Simulation summary

r2SCAN run on B2 MgSc finished: volume = 23.3 Å³ per atom
SevenNet-0 (machine-learned potential) run on WSi3C4 (P3m1), +1.5% biaxial strain in the (0001) plane finished: volume = 11.2 Å³ per atom
PBEsol run on cubic CsPbBr3 (Pm-3m), biaxially strained by +3% in the (111) plane finished: volume = 41.1 Å³ per atom [experiment: unstrained CsPbBr3 (Pm-3m): volume = 40.45 Å³/atom (diffraction)]
PBEsol run on In4PAs2Sb (Amm2) finished: volume = 29.1 Å³ per atom
r2SCAN+D3(BJ) run on schiavinatoite (BNbO4) finished: volume = 8.8 Å³ per atom [experiment: volume = 8.81 Å³/atom (diffraction)]
PET-OMat-S (machine-learned potential) run on cubic CsSnCl3 finished: volume = 35.8 Å³ per atom [experiment: volume = 33.35 Å³/atom (diffraction)]
PBEsol run on Ba2HfPbO6 (P4/mmm), biaxially strained by -0.75% in the (001) plane finished: volume = 14.7 Å³ per atom
CHGNet 0.3.0 (machine-learned potential) run on 2H-LiNbS2 (P63/mmc), -3.6% uniaxial strain along [11-20] finished: volume = 15.7 Å³ per atom [experiment: unstrained LiNbS2 (P63/mmc): volume = 15.49 Å³/atom (diffraction)]